KBe2(BO3)F2 (R32): theory against experiment

Band gap. Calculations give 6.00 eV with LDA, 7.68 eV with MN12-SX, 6.95 eV with r2SCAN+D3(BJ), 6.95 eV with r2SCAN, 10.14 eV with GW (G0W0@r2SCAN), 6.16 eV with PBEsol, 6.37 eV with WC, 11.21 eV with DD-r2SCANH, 6.27 eV with PBEsol+D3(BJ), 6.28 eV with PBE, 6.29 eV with PBE+D3(BJ), 8.14 eV with HSE06, 9.27 eV with GW (G0W0@PBE) and 8.91 eV with PBE0. Experiment gives 8.43 eV (optical gap, UV absorption edge).

Lattice thermal conductivity at 300 K. Calculations give 3.2 W/(m K) with r2SCAN, 2.945 W/(m K) with PBEsol and 2.708 W/(m K) with PET-OMAD-S (machine-learned potential). Experiment gives 2.5 W/(m K) (thermal conductivity, single crystal).

Volume. Calculations give 11.2 Å³/atom with r2SCAN+rVV10, 12.78 Å³/atom with MACE-MPA-0 (machine-learned potential), 12.08 Å³/atom with HSE06, 12.43 Å³/atom with SevenNet-l3i5 (machine-learned potential), 11.63 Å³/atom with PET-MAD-S 1.6 (machine-learned potential), 12.47 Å³/atom with PET-OMat-S (machine-learned potential), 10.77 Å³/atom with LDA, 11.95 Å³/atom with PET-OMAD-S (machine-learned potential), 11.05 Å³/atom with r2SCAN+D3(BJ), 11.85 Å³/atom with PBEsol, 11.93 Å³/atom with mBEEF and 11.64 Å³/atom with r2SCAN. In the lab it is 11.78 Å³/atom (diffraction).

Density. Calculations give 2.44 g/cm³ with r2SCAN, 2.397 g/cm³ with PBEsol and 2.53 g/cm³ with r2SCAN+rVV10. Experiment gives 2.41 g/cm³ (single crystal) and 2.4 g/cm³ (single crystal).

Lattice constant c. Calculations give 18.8 Å with PBEsol and 18.52 Å with r2SCAN. Experiment gives 18.744 Å.

Bulk modulus. Calculations give 55 GPa with r2SCAN+rVV10 and 53.7 GPa with r2SCAN. Measurements give 32 GPa (synchrotron powder XRD to 9.7 GPa).

Lattice constant a. Calculations give 4.432 Å with PBEsol and 4.426 Å with r2SCAN. Measurements give 4.427 Å and 4.429 Å (R32 layered structure, 300 K, synchrotron powder XRD).